DFT results

compound  space group  system  functional  remark  result  experimental value
HfGeSi4P8  I-4  -  GGA-PBEsol  -  cell volume per atom 18.1 Å3/atom  -
tetragonal NaBiTe$_{2}$  P4/mmm, no. 123  -  PBE0  doubtful: the step to a band edge, which was taken from another method's bands, may not hold here  theoretical band gap 0.73 eV  -
trigonal AgCuPt  P3m1, no. 156  -  GGA-PBEsol  -  D(E) averaged from about 0.2 eV below to about 0.2 eV above E$_{F}$ 0.355 states/eV per atom; average v$_{F}$ 8.611 10⁵ m/s; Drude plasma energy ħω_p averaged over directions 7.012 eV; intraband plasma energy for polarisation parallel to the basal plane 7.466 eV; free-carrier plasma energy in the c direction 6.001 eV; direction-averaged resistivity scaling figure of merit (ρ$_{0λ}$) 8.862 10⁻¹⁶ Ω m²  -
orthorhombic MgZn$_{3}$O$_{4}$  Pmn2$_{1}$, no. 31  -  SevenNet-0 (machine-learned potential)  -  formation energy per atom -1.77 eV atom⁻¹  -
CsPbI2Br perovskite  P4/mmm  -  revPBE+D3(BJ)  -  structural energy difference relative to the Pmmm form -12.47 meV atom⁻¹  -
tetragonal SnZnO$_{2}$  P4mm, no. 99  -  LDA (VWN)  -  theoretical band gap 1.43 eV  -
hexagonal TaW$_{2}$MoS$_{8}$  P$\bar{6}$m2, no. 187  ε$_{biax}$ = -0.5% in the (0001) plane  DFT-LDA  -  theoretical band gap 0.00 eV  -
Ag  Fm-3m  -  GGA-PBEsol  -  cell volume per atom 16.6 Å3/atom  volume 17.05 Å³/atom (293 K, diffraction)
LiPF6  R-3  +1% biaxial strain in the (0001) plane  mBJ  -  theoretical band gap 11.11 eV  -
tetragonal Pb$_{2}$InTaO$_{6}$  I4/m, no. 87  -  r²SCAN  -  cell volume per atom 13.7 Å3/atom  -
orthorhombic Zr$_{2}$GeSiO$_{8}$  Cmmm, no. 65  -  GGA-PBE  -  cell volume per atom 11.0 Å3/atom  -
monoclinic Sc$_{3}$GaAl$_{2}$N$_{6}$  Cm, no. 8  -  PET-OMAD-S (machine-learned potential)  -  formation energy per atom -1.41 eV atom⁻¹  -
D03 Mn$_{3}$Ga  -  +1.5% [110] uniaxial strain  r²SCAN  -  D(E) averaged from about 0.2 eV below to about 0.2 eV above E$_{F}$ 0.478 states/eV per atom; average v$_{F}$ 2.695 10⁵ m/s; maximum local spin moment 3.363 μ_B  unstrained Mn3Ga (D0_22, I4/mmm): ordered moment 3.29 μB (for Mn, 2b site, total magnitude, tilted 21 deg from c-axis, neutron diffraction)
SbVS4  P63/mmc  spins alternating (0001) planes  DFT-LDA  -  net magnetization 0.00 μ_B/atom  -
orthorhombic PbMgSSe  Pmm2, no. 25  -  PET-MAD-S 1.6 (machine-learned potential)  -  lowest q = 0 optical phonon frequency ν$_{opt}$ (minus sign if imaginary) 62.52 cm^-1  -
2H-Si  -  -  GGA-PBE  -  arithmetic mean of the Voigt and Reuss shear moduli 64.06 GPa; isotropic Young's modulus in the Voigt–Reuss–Hill (VRH) scheme 154.6 GPa; C$_{11}$ 183.6 GPa; C$_{12}$ 46.63 GPa; C$_{13}$ 30.79 GPa  Si (Fd-3m): shear modulus 66.6 GPa (isotropic aggregate from single-crystal elastic data), Young's modulus 161 GPa (polycrystal, approximate value)
orthorhombic Ti$_{2}$SiGe  Pmma, no. 51  -  GGA-PBEsol  without LO-TO splitting  ω$_{max}$(Γ) 403 cm^-1  -
monoclinic HfZrN$_{2}$O  Cm, no. 8  -  mBJ  doubtful  average electron effective mass 2.29 m₀  -
tetragonal TlGa$_{2}$Sb$_{3}$  I$\bar{4}$m2, no. 119  -  PBEsol+D3(BJ)  -  theoretical band gap 0.00 eV  -
rhombohedral Co$_{3}$Ag$_{3}$Sn$_{2}$  R3m, no. 160  -  DFT-LDA  -  net magnetization 0.43 μ_B/atom  -
ScInN2  P4/mmm  -  GGA-PBE  -  arithmetic mean of the Voigt and Reuss shear moduli 111.4 GPa; isotropic Young's modulus in the Voigt–Reuss–Hill (VRH) scheme 276.4 GPa; C$_{11}$ 354.0 GPa; C$_{12}$ 67.03 GPa; C$_{13}$ 120.0 GPa  -
monoclinic Ge$_{2}$Si$_{5}$  Cm, no. 8  -  mBJ  -  theoretical band gap 1.20 eV  -
orthorhombic SiSn  Imm2, no. 44  +2.4% equibiaxial strain in (001), other strain components zero  GGA-PBE  -  mean distance to the closest neighbouring atom 2.612 angstrom; shortest Si nearest-neighbour distance 2.512 angstrom; longest Si bond length in the first coordination shell 2.673 angstrom  -
monoclinic SnGeS$_{2}$Te$_{2}$  Pm, no. 6  at 6 GPa  PBE+D3(BJ)  -  cell volume per atom 21.7 Å3/atom  -